First-principles data

With DFT-r2SCAN, we obtain for tetragonal Lu3Ni2B2C3 in I4/mmm an average volume per atom of 12.1 Å³/atom. With DFT-HSE06, we obtain for LiScSiO4 in Pnma an average volume per atom of 10.7 Å³/atom. Experimentally, LiScSiO4 (Pnma) has a volume of 10.70 Å³/atom (diffraction).